| compound | space group | system | theory | remark | ionization potential [eV] | experiment |
|---|---|---|---|---|---|---|
| MgCd4O5 (11-20) | P3m1, trigonal | - | DFT-r2SCAN | - | 5.76 | - |
| Tl2Pd3Se4 | Fmmm | (001) surface | DFT-r2SCAN | - | 4.77 | - |
| chalcopyrite AgInS2 (110) | I-42d, tetragonal | - | r²SCAN+rVV10 | - | 6.10 | - |
| Mg2Si | Fm-3m | (111) surface | r²SCAN+rVV10 | - | 3.39 | - |
| greenockite (CdS) | - | (10-10) slab | r²SCAN+rVV10 | - | 6.21 | CdS (P63mc): ionisation energy = 7.26 eV (photoemission) |
| Sr2AuN (001) | Cmcm, orthorhombic | - | DFT-r2SCAN | - | 2.91 | - |
| CaCu2O2 (100) | P41212, tetragonal | - | DFT-r2SCAN | - | 3.68 | - |
| uklonskovite (NaMg(SO4)F·2H2O) | - | (101) slab | DFT-r2SCAN | - | 6.41 | - |
| CaPbTe2 | R-3m | (10-14) surface | DFT-r2SCAN | - | 4.66 | - |
| monoclinic Dy2O3 (20-1) | - | - | r²SCAN+rVV10 | 4f levels left out | 6.49 | - |
| Ca3NiMnO6 (11-20) | R-3c, rhombohedral | - | DFT-r2SCAN | - | 3.38 | - |
| BaCdO2 (101) | Pnma, orthorhombic | - | DFT-r2SCAN | - | 3.09 | - |
| tolovkite (IrSbS) | P213 | (100) surface | DFT-r2SCAN | - | 5.10 | - |
| Sr3Co(CN)3 | P63/m | (10-10) surface, no spin | DFT-r2SCAN | - | 2.45 | - |
| Sc2O2S (01-11) | P-3m1, trigonal | - | DFT-r2SCAN | - | 5.51 | - |
| In2SiO5 (110) | Pnnm, orthorhombic | - | DFT-r2SCAN | - | 6.98 | - |